Simulation summary

Q: What does HSE06+D3(BJ) give for Ga4Se3S (P63mc) (+2.4% biaxial strain in the (0001) plane, other dimensions held) (remark: without LO-TO splitting)?
A: The highest zone-center phonon frequency is 328 cm⁻¹.
Experiment gives unstrained Ga4Se3S (alloy, P-6m2) a highest zone-centre phonon of 324.9 cm⁻¹ (300 K, Raman scattering).

Q: What does r²SCAN give for ZrSeTe (F-43m, #216) (remark: without LO-TO splitting)?
A: The highest zone-center phonon frequency is 235 cm⁻¹.

Q: What does r²SCAN give for ordered In0.4Ga0.2Al0.4As (Imm2, #44) (remark: without LO-TO splitting)?
A: The highest zone-center phonon frequency is 374 cm⁻¹.

Q: What does SevenNet-0 (machine-learned potential) give for Mn3Pb intermetallic (Cmcm, #63) (remark: without LO-TO splitting)?
A: The highest zone-center phonon frequency is 193 cm⁻¹.